Calculated properties

According to GFN1-xTB (tight binding), Ga₂InP₂As in I4̄m2, #119 has a G_Hill of 32.32 GPa, a Young's modulus (Voigt–Reuss–Hill average) of 83.96 GPa, an elastic stiffness c11 of 116.7 GPa, an elastic stiffness c12 of 36.66 GPa, an elastic stiffness c13 of 55.25 GPa and an elastic stiffness c33 of 99.02 GPa.
According to PET-OMAD-S (machine-learned potential), CdB₂GeO₆ in R3̄, #148 has a G_Hill of 69.41 GPa, a Young's modulus (Voigt–Reuss–Hill average) of 181.2 GPa, an elastic stiffness c11 of 338.7 GPa, an elastic stiffness c12 of 125.2 GPa, an elastic stiffness c13 of 97.71 GPa and an elastic stiffness c33 of 169.2 GPa.
In the lab, YTaO4 (P2/c) shows a Young's modulus of 182 GPa (film, nanoindentation). According to PET-MAD-S 1.6+D3(BJ) (machine-learned potential), YTaO4 in I41/amd has a G_Hill of 48.11 GPa, a Young's modulus (Voigt–Reuss–Hill average) of 129.3 GPa, an elastic stiffness c11 of 245.3 GPa, an elastic stiffness c12 of 72.39 GPa, an elastic stiffness c13 of 82.66 GPa and an elastic stiffness c33 of 276.8 GPa.
At the PET-OMat-S+D3(BJ) (machine-learned potential) level, Cd₆TeS₅ in Cm, #8 shows a G_Hill of 9.76 GPa, a Young's modulus (Voigt–Reuss–Hill average) of 25.86 GPa and a Poisson's ratio νH in the Hill approximation of 0.325.